DFT results

Q: What does PBEsol+D3 give for tetragonal ordered HgS0.5Se0.5 (#115) (+1% biaxial strain in the (001) plane)?
A: The atomic volume is 25.9 Å^3/atom.

Q: What does PBEsol give for trigonal MoZrCN (#164) (+1.5% biaxial strain in the (0001) plane)?
A: The atomic volume is 11.5 Å^3/atom.

Task: estimate the r2SCAN result for monoclinic MoHfO5 (#12) (-2.4% uniaxial strain along [100]).
Answer: atomic volume 14.2 Å^3/atom

Q: What does rev-vdW-DF2 give for orthorhombic In2B2N3P (#25) (at 2 GPa)?
A: The atomic volume is 13.7 Å^3/atom.

Task: estimate the r2SCAN result for orthorhombic In (#64).
Answer: atomic volume 28.5 Å^3/atom
When In (I4/mmm) is measured, the volume is 26.14 Å³/atom (diffraction).

Task: estimate the r2SCAN result for zinc-blende InSb (F-43m) (-0.5% uniaxial strain along [111]).
Answer: atomic volume 35.1 Å^3/atom
In the lab, unstrained InSb (F-43m) shows a volume of 34.12 Å³/atom (diffraction).

Q: What does PBE give for trigonal Pb2PH (#156)?
A: The atomic volume is 25.1 Å^3/atom.

Task: estimate the PBE result for orthorhombic Hf2ScKO6 (#38).
Answer: atomic volume 14.0 Å^3/atom

Task: estimate the PET-OMat-S+D3(BJ) (machine-learned potential) result for orthorhombic LiYS2O8 (#38).
Answer: atomic volume 11.8 Å^3/atom

Task: estimate the LDA result for tetragonal Mo5Si3.
Answer: atomic volume 13.8 Å^3/atom
Measurements on it find a volume of 14.17 Å³/atom (diffraction).

Task: estimate the PBE result for B1 InN.
Answer: atomic volume 13.2 Å^3/atom
In experiments on InN (P63mc), the volume is 15.39 Å³/atom (diffraction).

Task: estimate the PBEsol result for rhombohedral CoPdOS (#160) (+1.2% uniaxial strain along [0001]).
Answer: atomic volume 12.6 Å^3/atom

Q: What does PET-OMat-S (machine-learned potential) give for rhombohedral ordered Hf0.4Ti0.6N (#166) (+2.4% uniaxial strain along [0001])?
A: The atomic volume is 10.6 Å^3/atom.

Task: estimate the r2SCAN result for KBe2BO3F2 (R32) (at 10 GPa).
Answer: atomic volume 8.9 Å^3/atom
Measurements on KBe2BO3F2 (R32) at ambient pressure find a volume of 11.78 Å³/atom (diffraction).

Q: What does PBE give for rhombohedral ordered CdS0.75Se0.25 (#160) (+1% biaxial strain in the (0001) plane)?
A: The atomic volume is 27.3 Å^3/atom.

Task: estimate the PBEsol result for cubic Sn3Ba (#221).
Answer: atomic volume 29.1 Å^3/atom
In the lab, Sn3Ba (P63/mmc) shows a volume of 30.93 Å³/atom (120 K, diffraction).